compound  symmetry  system  measured  theory  remark  result
PdGeTeO6  P312  start: r²SCAN  -  DFT (r2SCAN)  -  E_g (r2SCAN starting point of G0W0) 1.84 eV
Na₂NiSnO₄  P2/m  -  -  r2SCAN meta-GGA  -  cell volume per atom 11 Å3/atom
Ca₂SiS₄  Fd-3m  -  -  r2SCAN meta-GGA  -  mass density 2.50 g/cm³; energy relative to competing phases 195 meV atom⁻¹; energy of cohesion 4.53 eV/atom
Na₂CdSbS₄  P2  -  -  r2SCAN meta-GGA  -  cell volume per atom 24 Å3/atom
LiMg₂InTe₄  Pmn2₁  -  -  DD-r2SCANH with spin-orbit coupling  -  calculated energy gap 2.9 eV
K₂ReBr₆  P2₁/c  -  -  DFT (PBE)  -  net magnetic moment μ 0.0 Bohr magnetons per atom
TlSe-type In₀.₅Ga₀.₅Se  -  -  -  r2SCAN meta-GGA  -  mass density 5.45 g/cm³; energy relative to competing phases 100 meV atom⁻¹; energy of cohesion 3.16 eV/atom; total density of states (TDOS) at E_F 0.02 per eV per atom
LaMn₇O₁₂  Im-3  -  -  r2SCAN meta-GGA  -  mass density 5.73 g/cm³; energy relative to competing phases 5 meV atom⁻¹; energy of cohesion 5.35 eV/atom; total density of states (TDOS) at E_F 0.15 per eV per atom
MnRhO₃  R-3  -  -  r2SCAN+rVV10  -  formation energy from the elements -1.5 eV/atom
KLa2MnS5  I4/mcm  -  -  r2SCAN meta-GGA  -  formation energy from the elements -1.9 eV/atom
Li₅BO₄  Cmcm  -  -  r2SCAN+rVV10  -  calculated energy gap 6.4 eV
B1 MgO  -  -  volume 9.34 Å³/atom (diffraction)  r2SCAN+U  -  cell volume per atom 9 Å3/atom
U₅O₁₃  Pbam  -  -  r2SCAN+U  -  rigidity modulus 64.3 GPa; tensile modulus 172 GPa
K₂NiAs₂  Cmcm  -  -  r2SCAN+rVV10  the magnetic order is undecided  net magnetic moment μ 0.1 Bohr magnetons per atom
Na2ThS3  P63/mmc  -  -  r2SCAN+rVV10  -  calculated energy gap 0.0 eV
Be3CrO5H  P-3m1  -  -  r2SCAN+rVV10  -  largest local moment 2.29 μB; min(E_non-FM) − E_FM -154.3 meV per magnetic atom